First-principles data

- LiPrO$_2$ (P4/mmm): r²SCAN (remark: 4f moments left out) magnetic moment per atom 0.00 μB/atom
- hexagonal tantalum diboride, compare: elements: RPBE V$_0$ (RPBE) 9.35 Å³ per atom, RPBE enthalpy of formation ΔH$_f$ at 0 K -0.634 eV/atom; vs measured: volume = 8.98 Å³/atom (diffraction), formation enthalpy = -209.3 kJ/mol, or -0.7231 eV/atom (hexagonal)
- Cs$_4$MnSeCl$_4$ (P$\bar{4}$m2): r2SCAN+rVV10 largest local moment 4.16 Bohr magnetons, magnetisation μ$_{0M}$ 0.00 T, energy change from FM to the most stable non-FM ordering -111 meV per magnetic atom
- NaGdHgO$_3$ (P2$_1$/m): r²SCAN volume 15.6 Å³ per atom
- Li$_2$ThP$_2$ (P$\bar{3}$m1), start: r²SCAN: G₀W₀@r2SCAN lowest direct r2SCAN+G0W0 bandgap 1.99 eV, offset of the smallest direct gap above the band gap in G0W0 starting from r2SCAN 0.30 eV
- belloite (Cu(OH)Cl): r²SCAN largest local moment 0.65 Bohr magnetons, magnetisation μ$_{0M}$ 0.00 T, energy change from FM to the most stable non-FM ordering -17 meV per magnetic atom
- BiTh$_2$ON (P3m1): r2SCANh mass per unit volume 10.60 g/cc, ΔE vs. competing phases 184 meV per atom
- Ni(OH)$_3$·H$_2$O (Pc), kelvin: 600: PBEsol+DMFT on the frontier bands at 600 K, paramagnetic paramagnetic DMFT energy gap in a low-energy model of the frontier bands 1.8 eV, screened local moment along a single axis in paramagnetic frontier-band DMFT 1 Bohr magnetons, single-axis instantaneous local moment (frontier-band DMFT) 1.01 Bohr magnetons
- MgZrSi (P4/nmm): r²SCAN E$_{form}$ -0.51 eV/atom
- Rb$_2$CoPtF$_6$ (Fm$\bar{3}$m): r2SCAN+U magnetic moment per atom 0.10 μB/atom
- NaCu$_4$O(PO$_4$)$_2$Cl (P2$_1$/c): r2SCAN+rVV10 volume 12.2 Å³ per atom
- CuNbO3 (C2/m): r²SCAN magnetic moment per atom 0.00 μB/atom